| crystal | space group | system | theory | remark | result | expt. |
|---|---|---|---|---|---|---|
| Al7 In1 N2 P6 | Pmm2 | - | PET-OMAD-S (machine-learned potential) | - | E_form -0.50 eV atom⁻¹ | - |
| Cu3 Ni1 Ru1 | Imm2 | - | r²SCAN | - | E_form 0.14 eV atom⁻¹ | - |
| Hf1 S3 Se1 Ti1 | Pm | +1.5% biaxial strain parallel to (100), zero out-of-plane strain | HSE06+D3 | - | average nearest-neighbor distance 2.477 angstrom; min. S–1NN distance 2.449 angstrom; distance from S to its farthest first-shell neighbor 2.531 angstrom | - |
| NiAs-type aluminum phosphide | P63/mmc | ε_biax = -2.25% in the (11-20) plane | PET-OMAD-S (machine-learned potential) | - | strain energy 9.264 meV/atom; ⟨σ∥⟩ (tension positive) -4.388 GPa | - |
| HoKSe2 | R-3m | - | HSE06 | - | theoretical band gap 2.70 eV | - |
| C6I6 | P21/c | -1.5% biaxial strain in the (001) plane | rVV10 | - | hole conductivity effective mass (directional harmonic mean) 1.099 m0; strain energy 1.369 meV/atom; ⟨σ∥⟩ (tension positive) -0.614 GPa | - |
| Co8InGeAl6 | Fmmm | - | MACE-MPA-0 (machine-learned potential) | - | mean atomic volume 12.1 A^3/atom | - |
| Co1 Cu1 Ni1 W1 | Pmmm | - | r²SCAN | - | E_form 0.35 eV atom⁻¹ | - |
| PrCoSi | P4/nmm | - | HSE06 | - | maximum atom-resolved spin moment 1.908 Bohr magnetons | - |
| Al2 Ge1 O6 Zn1 | P-3m1 | at the lattice parameters of ZnGa2GeO6 | rev-vdW-DF2 | - | Voigt–Reuss–Hill shear modulus 41.27 GPa; polycrystalline Young's modulus (Hill) 100.2 GPa; elastic stiffness constant C11 244.3 GPa; elastic stiffness constant C12 90.49 GPa; elastic stiffness constant C13 20.82 GPa; elastic stiffness constant C33 30.21 GPa | - |
| Al1 B1 N1 Sb1 | P3m1 | under 4 GPa | rev-vdW-DF2 | - | mean atomic volume 14.4 A^3/atom | - |
| Ag2 As1 Bi1 Se4 | Imma | under 1 GPa | GGA-PBEsol | - | mean atomic volume 22.0 A^3/atom | - |
| Mo1 O8 Ti2 Zr1 | P422 | under 4.5 GPa | rMS-RPBEl | - | net magnetic moment μ 0.17 μB per atom | - |
| S2 Sb1 Sn1 Y4 | P2/m | ε_biax = -0.8% in the (010) plane | GGA-PBEsol | - | DOS within ~0.2 eV of EF 0.413 states/eV per atom; strain energy 1.088 meV/atom; ⟨σ∥⟩ (tension positive) -0.949 GPa | - |
| Hf2Mn3Ru | R-3m | - | GGA-PBEsol | - | net magnetic moment μ 0.39 μB per atom | - |
| Cd3 Hg1 S3 Te1 | P3m1 | at the lattice parameters of HgMg3S3Te | GGA-PBEsol | - | elastic stiffness constant C44 9.18 GPa; Voigt-Reuss-Hill Poisson ratio ν_VRH 0.421; aggregate compressional wave velocity VP 3.718 km s⁻¹; shear sound speed (polycrystalline) 1.370 km s⁻¹; Debye temperature from elastic constants 157.0 K | - |
| Cu2 Hg1 S2 Se1 Si1 Te1 | Cm | - | SevenNet-l3i5 (machine-learned potential) | without LO-TO splitting | highest phonon wavenumber at q = 0 (without LO–TO splitting) 450 cm^-1 | - |
| Rb3CoH6 | Fm-3m | - | B1WC | - | theoretical smallest direct gap 3.888 eV; median of the optical transition energies 8.882 eV | - |
| F2 H1 Tl1 | R-3m | - | LC-ωPBE | - | theoretical smallest direct gap 10.77 eV | - |
| Ga1 H1 Na1 P1 | P63mc | - | HSE06+BSE | - | R(589 nm) 24.76 %; index of refraction at 589 nm 2.981 | - |
| Co2 Cu1 Sn4 | C2/m | - | GGA-PBEsol | without LO-TO splitting | highest phonon wavenumber at q = 0 (without LO–TO splitting) 242 cm^-1 | - |
| zircon-type ScVO4 | I41/amd | +3% biaxial strain in the (110) plane, other dimensions held | r²SCAN | - | theoretical band gap 2.87 eV | unstrained ScVO4 (I41/amd): optical gap 3.49 eV (77 K, lowest band of the luminescence excitation spectrum) |
| Ba1 O3 Tl1 | Pm-3m | - | GGA-PBEsol | - | Voigt-Reuss-Hill Poisson ratio ν_VRH 0.291; aggregate compressional wave velocity VP 4.587 km s⁻¹; shear sound speed (polycrystalline) 2.491 km s⁻¹; Debye temperature from elastic constants 331.1 K | - |
| Al1 Co2 P1 Ta2 | I-42d | - | HSE06 | - | E_form -0.45 eV atom⁻¹ | - |
| cadmium titanate (CdTiO3) | I4/mcm | - | r²SCAN | - | mean atomic volume 11.1 A^3/atom | CdTiO3 (Pna21): volume 11.03 Å³/atom (diffraction) |
| Gd2S3-type yttrium oxide | - | ε_biax = -0.8% in the (001) plane | PET-MAD-S 1.6 (machine-learned potential) | - | strain energy 1.545 meV/atom; ⟨σ∥⟩ (tension positive) -2.444 GPa | - |
| Al1 As1 P2 Sb2 | I4/mmm | - | optB88-vdW | doubtful: it includes the strain energy of another functional's geometry | E_form 0.03 eV atom⁻¹ | - |
| C1 Ge6 Si5 | Pm | under 3 GPa | GGA-PBEsol | - | DOS within ~0.4 eV of EF 0.086 states/eV per atom | - |
| 4H-gallium selenide | - | +3% [1-100]/[11-20] shear strain | r²SCAN+D3(BJ) | - | theoretical band gap 1.36 eV | GaSe (P63mc): band gap 2.3 eV (film, 3 layers, 77 K, scanning tunnelling spectroscopy) |
| I1 Ni1 O6 Rb1 | P312 | - | PBEsol+U | - | theoretical smallest direct gap 1.688 eV | - |
| germanium selenide (GeSe) | P63/mmc | under 2 GPa | rev-vdW-DF2 | - | K0 63 GPa | GeSe (Pnma) at ambient pressure: bulk modulus 37.9 GPa |
| Zr5CrN6 | C2/m | - | SevenNet-0 (machine-learned potential) | not the ground state | mean atomic volume 11.9 A^3/atom | - |